Calculated properties

When Lu5Se4S in I4/mmm is calculated with PBEsol, the volume per atom is 20.9 A^3/atom. We ran mTASK on Co$_3$Ni in P$\bar{6}$m2, no. 187 (at 4 GPa) and found that its net magnetization is 1.58 μB/atom. We ran r2SCAN on Hf$_4$Si$_2$CO in P$\bar{3}$m1, no. 164 and found that its density is 11.04 g cm⁻³, its mean NN distance is 2.399 angstrom, its unit-cell parameter a is 3.182 angstrom, its lattice parameter c is 13.69 angstrom and its average O-site bond length (6 nearest neighbors) is 2.318 angstrom. When Li$_2$SrAsP in I4mm, no. 107 is calculated with PET-MAD-S 1.6 (machine-learned potential), the wavenumber of the lowest-lying optical phonon at the Brillouin zone centre (negative if imaginary) is 116.6 1/cm. We ran r2SCAN on TiCr$_3$C$_2$N$_2$ in C2/m, no. 12 (on the lattice of HfCr3C2N2) and found that its mean NN distance is 2.074 angstrom and its average Ti-site bond length (6 nearest neighbors) is 2.140 angstrom. We ran r²SCAN+rVV10 on Fe$_3$Ni$_7$ in C2/m, no. 12 and found that its net magnetization is 1.41 μB/atom. As measured, Fe0.3Ni0.7 (alloy, Fm-3m) has a saturation moment per atom of 1.26 μB (magnetisation). When Fe$_2$PdPtTe$_8$ in C2/m, no. 12 (+2% biaxial strain in the (001) plane) is calculated with LDA, the net magnetization is 0.12 μB/atom. We ran RS-DDH on ordered CdSe$_{0.5}$Te$_{0.5}$ in P3m1, no. 156 (+3% shear strain between [0001] and [11-20]) and found that its calculated direct band gap is 1.076 eV. We ran Stillinger-Weber (force field) on Hg2Zn5S7 in I-4m2 and found that its compression modulus is 76 GPa. When ScFe2AlO6 in P4/mmm is calculated with PBEsol+DMFT, the calculated energy band gap is 0.00 eV. We ran r2SCAN on ThCr2Si2-type BaRh$_2$As$_2$ in I4/mmm, no. 139 and found that its unit-cell parameter a is 4.053 angstrom, its lattice parameter c is 13.03 angstrom, its density is 7.646 g cm⁻³ and its mean NN distance is 2.644 angstrom. As measured, it has a = 4.056, c = 12.797 Å (tetragonal ThCr2Si2 type, 293 K, single crystal X-ray diffraction). When SnPbMg$_2$Se$_2$Te$_2$ in P3m1, no. 156 (-3% biaxial strain in the (0001) plane) is calculated with PBEsol, the calculated energy band gap is 0.61 eV. When MgCu$_2$SiS$_4$ in Pmn2$_1$, no. 31 (-1% biaxial strain in the (001) plane) is calculated with HSE06, the calculated direct band gap is 3.147 eV. Experiment gives unstrained MgCu2SiS4 (Pmn21) a band gap of 3.2 eV (powder, UV/Vis/NIR diffuse reflectance). We ran rVV10 on C$_{14}$H$_{16}$Cu$_2$N$_8$S$_4$ in P$\bar{1}$, no. 2 (at 1.5 GPa) (remark: without LO-TO splitting) and found that its highest Γ-point phonon frequency is 3458 1/cm. We ran optB88-vdW on Zr$_5$AlC$_2$ in P$\bar{6}$m2, no. 187 and found that its DOS near E$_F$ (about ±0.2 eV) is 0.443 states/eV per atom. When LiS (lithium persulfide) in P6$_3$/mmc, no. 194 (+3% biaxial strain in the (0001) plane) is calculated with vdW-DF3-opt1, the effective mass of electrons is 0.58 m0. When CeLaCd$_3$Pb$_3$ in P$\bar{4}$m2, no. 115 (+2.4% biaxial strain in the (100) plane, other dimensions held) is calculated with SevenNet-0 (machine-learned potential), the strain energy per atom is 10.66 meV per atom and the avg. in-plane stress (+ = tension) is 2.372 GPa. When MgZr$_3$N$_4$ in I4/mmm, no. 139 is calculated with MACE-MPA-0 (machine-learned potential), the formation energy is -1.59 eV per atom. When BaAgPS4 in I-4 is calculated with SevenNet-0 (machine-learned potential), the formation energy is -0.82 eV per atom. When RbK₄AgAs₂ in R3̄m, No. 166 is calculated with MACE-MPA-0 (machine-learned potential), the compression modulus is 16 GPa. When Zr2Ti3Ge4 in P21/c (+0.8% biaxial strain in the (001) plane) is calculated with r2SCAN, the longest Ge bond length in the first coordination shell is 2.989 angstrom and the strain perpendicular to the (001) plane is -0.409 %. We ran r²SCAN+D3(BJ) on BaPdCl$_6$ in R$\bar{3}$m, no. 166 (remark: doubtful) and found that its unit-cell parameter a is 9.335 angstrom. When a sheet of WReSeS3 (+1% uniaxial strain along a shortest lattice vector) is calculated with LDA, the DOS near E$_F$ (about ±0.2 eV) is 0.545 states/eV per atom. When Mo$_4$GaGeC$_2$ in P$\bar{6}$m2, no. 187 (-4.5% uniaxial strain along [0001]) is calculated with TM, the calculated energy band gap is 0.00 eV. We ran TASK on CuCo2Sn2 in Pmma (+1.6% biaxial strain in the (100) plane) and found that its net magnetization is 0.41 μB/atom. When Mn$_4$FePtNi$_4$ in P4/m, no. 83 is calculated with PBEsol (remark: without LO-TO splitting), the highest Γ-point phonon frequency is 288 1/cm. When Ti$_5$Pt$_3$ in P4/mmm, no. 123 is calculated with PBEsol, the formation energy is -0.72 eV per atom. When L21 TiFe$_2$Si (on the lattice of TiFe2Ge) is calculated with PBEsol, the compression modulus is 205 GPa. We ran HSE06 on Ag$_2$InBi$_3$ in Amm2, no. 38 and found that its DOS near E$_F$ (about ±0.2 eV) is 0.329 states/eV per atom. When PtNb$_2$Te$_6$ in C2/m, no. 12 is calculated with r²SCAN+D3(BJ), the density is 8.019 g cm⁻³, the mean NN distance is 2.722 angstrom, the unit-cell parameter a is 14.28 angstrom, the cell parameter along the b axis is 3.714 angstrom, the lattice parameter c is 9.244 angstrom and the β (conventional cell) is 104.4 deg. We ran HSE06 on Sr2Nb2O7 in Cmc21 (-1.5% biaxial strain in the (001) plane) and found that its calculated energy band gap is 4.34 eV. As measured, unstrained Sr2Nb2O7 (layered perovskite, Cmc21) has a band gap of 3.9 eV. We ran TM on Re2Sn2S7Se in P3m1 and found that its net magnetization is 0.15 μB/atom.